perovskite Sc3AlN was studied in DFT (LDA), where its energy of formation equals -1.28 eV per atom. Within DFT-PBEsol, W2CoNi (space group Pmmm, No. 47) is found to have a lowest optical phonon at the zone centre (negative if imaginary) of 85.32 cm⁻¹, an electron-phonon coupling constant λ of 0.294 and an electrons' mean free path at 300 K of 9.222 nm. A-type La2O3 was studied in SCAN, where its computed smallest direct gap equals 4.336 eV. Measurements on La2O3 (C-form, Ia-3) find an optical gap of 5.6 eV (film, onset of strong absorption, UV absorption edge). Within DFT-PBEsol, MgZn2O3 (space group I-4m2) (-1% biaxial strain in the (100) plane) is found to have a lattice constant c of 13.39 Å, a density of 4.795 g/cm³, a mean distance to the nearest neighbour of 1.965 Å, a shortest distance from Zn to its first shell of neighbours of 1.970 Å, a longest distance from Zn to its first shell of neighbours of 1.974 Å and a strain normal to the (100) plane of 0.955 %. MoRuCo2 (space group P4/mmm, No. 123) was studied in SevenNet-l3i5 (machine-learned potential), where its elastic constant C44 equals 145.2 GPa, its Poisson's ratio (Hill average) equals 0.353, its longitudinal speed of sound in a polycrystal equals 6.071 km/s, its transverse speed of sound in a polycrystal equals 2.896 km/s and its elastic Debye temperature equals 417.4 K. Within DFT-r2SCAN, VMoC (space group I-4m2, No. 119) is found to have a volume of 11.8 Å³ per atom. cubic BAs was studied in SCAN, where its hole mass (harmonic mean over directions) equals 0.231 m_e. Within PET-OMAD-S (machine-learned potential), WV2Ru (space group Fm-3m, No. 225) is found to have an energy of formation of -0.21 eV per atom. Within DFT-PBEsol, rock-salt ScN (space group Fm-3m) (+2.25% biaxial strain in the (001) plane, other dimensions held) (remark: without LO-TO splitting) is found to have a top optical phonon of 311 cm⁻¹. As measured, ScN (Fm-3m) has a highest zone-centre phonon of 340.7 cm⁻¹ (film, spectroscopic ellipsometry). Within DFT-PBE, In2AlPAs2 (space group I-4m2, No. 119) is found to have a hole mass (harmonic mean over directions) of 0.092 m_e. Within DFT-PBEsol, nickeline (NiAs) (space group P6_3/mmc, No. 194) ((11-20) in-plane biaxial strain of -1%) is found to have a density of states within about 0.2 eV of the Fermi level of 0.562 states/eV per atom, a mean Fermi velocity of 5.723 10⁵ m/s, a Drude plasma energy (mean over directions) of 6.592 eV, a resistivity times mean free path, ρλ (mean over directions) of 7.906 10⁻¹⁶ Ω m², an energy relative to the unstrained cell of 1.895 meV/atom and a mean in-plane stress, positive in tension of -2.178 GPa. CsCl-type PdCu (+2.4% biaxial strain parallel to (001), zero out-of-plane strain) was studied in DFT-PBEsol, where its mean distance to the nearest neighbour equals 2.606 Å, its shortest distance from Cu to its first shell of neighbours equals 2.606 Å and its longest distance from Cu to its first shell of neighbours equals 2.606 Å. rutile SnO2 (space group P42/mnm) (-3% biaxial strain in the (001) plane, other dimensions held) was studied in DFT-PBEsol, where its energy relative to the unstrained cell equals 30.70 meV/atom and its mean in-plane stress, positive in tension equals -14.02 GPa. CaZn2P2 (space group P-3m1, No. 164) (uniaxially strained by -2% along [0001]) was studied in PET-OMat-S (machine-learned potential), where its energy relative to the unstrained cell equals 2.739 meV/atom and its uniaxial stress, positive in tension equals -2.204 GPa. AgAl3 (space group Pm-3m, No. 221) (at the lattice parameters of CuAl3) was studied in DFT (LDA) (remark: doubtful), where its mean Fermi velocity equals 12.82 10⁵ m/s. RhSe2 (space group P4_2/mnm, No. 136) was studied in DFT-PBE, where its volume equals 21.8 Å³ per atom. When RhSe2 (Pa-3) is measured, the volume is 17.84 Å³/atom (diffraction). Within DFT-PBE, In2AlSbAs2 (space group I-4m2) is found to have an energy of formation of -0.24 eV per atom. TaNbWC3 (space group I4mm, No. 107) was studied in revPBE, where its density of states within about 0.2 eV of the Fermi level equals 0.377 states/eV per atom. Within SevenNet-0 (machine-learned potential), SrLa3Bi2 (space group Immm, No. 71) is found to have a transverse speed of sound in a polycrystal of 1.094 km/s and an elastic Debye temperature of 112.1 K. GeSi3 (space group P-4m2, No. 115) ((110) in-plane biaxial strain of +1.2%) was studied in DFT-r2SCAN, where its strain normal to the (110) plane equals -0.863 %. Within DFT-PBEsol, KF (space group Fm-3m) is found to have a lattice constant a of 5.309 Å, a density of 2.578 g/cm³, a mean distance to the nearest neighbour of 2.655 Å and a mean distance from F to its 6 nearest neighbours of 2.655 Å. When it is measured, a = 5.34 Å (298 K) and the density is 2.48 g/cm³ (NaCl type, 293 K). Ru2GeSi (space group P4/mmm) was studied in DFT-PBE (remark: without LO-TO splitting), where its top optical phonon equals 390 cm⁻¹. Within AM05, B1 NaCl (external pressure of 4 GPa) is found to have a computed smallest direct gap of 5.525 eV. Measurements on NaCl (Fm-3m) at ambient pressure find a band gap of 8.97 eV. zinc-blende ZnSe (space group F-43m, No. 216) (uniaxially strained by -2% along [111]) was studied in DFT-PBEsol, where its lattice constant a equals 5.612 Å, its density equals 5.426 g/cm³, its mean distance to the nearest neighbour equals 2.420 Å, its shortest distance from Se to its first shell of neighbours equals 2.420 Å, its longest distance from Se to its first shell of neighbours equals 2.434 Å and its mean transverse strain equals 0.521 %. In experiments on unstrained ZnSe (F-43m), the density is 5.27 g/cm³ (Irtran 4). In experiments on unstrained ZnSe (cF8, F-43m), a = 5.66 Å. Within DFT-PBEsol, Zn2HgSeTe2 (space group I-4m2, No. 119) (remark: doubtful: the gap is so narrow that the bands may be inverted) is found to have a mean electron mass of 0.03 electron masses. Within DFT-PBEsol, cubic AlSb ((001) in-plane biaxial strain of +3%) is found to have a longitudinal speed of sound in a polycrystal of 4.537 km/s, a transverse speed of sound in a polycrystal of 2.624 km/s and an elastic Debye temperature of 279.1 K. Experiment gives unstrained AlSb (F-43m) a longitudinal speed of sound of 4.91 km/s, a transverse speed of sound of 2.84 km/s and a Debye temperature of 292 K. beta-PbO2 (space group P42/mnm) (at 1.5 GPa) was studied in DFT-PBEsol (remark: without LO-TO splitting), where its top optical phonon equals 627 cm⁻¹. As measured, PbO2 (P42/mnm) at ambient pressure has a highest zone-centre phonon of 653 cm⁻¹ (Raman). Within DFT-PBEsol, CsCl-type ScCu is found to have a bulk modulus of 99 GPa. galena (PbS) was studied in DFT-r2SCAN, where its volume equals 26.6 Å³ per atom. In the lab, PbS (Fm-3m) shows a volume of 25.91 Å³/atom (150 K, diffraction). cubic BP was studied in DFT-PBEsol, where its shear modulus (Hill average) equals 163.6 GPa, its Young's modulus (Hill average) equals 371.1 GPa, its elastic constant C11 equals 346.0 GPa, its elastic constant C12 equals 80.71 GPa and its elastic constant C44 equals 188.1 GPa. Experimentally, it has a shear modulus of 157 GPa (polycrystal, derived from nanoindentation modulus and X-ray bulk modulus), a Young's modulus of 324 GPa, a C11 of 315 GPa (293 K), a C12 of 100 GPa (293 K) and a C44 of 160 GPa (zincblende, 298 K, Brillouin scattering). Within DFT-PBE, Ru3Rh (space group P-6m2, No. 187) is found to have a density of states within about 0.2 eV of the Fermi level of 0.844 states/eV per atom and a mean Fermi velocity of 5.407 10⁵ m/s. Within DFT (LDA), YC2 (space group P6/mmm, No. 191) (at the lattice parameters of YB2) is found to have a density of states within about 0.2 eV of the Fermi level of 0.465 states/eV per atom.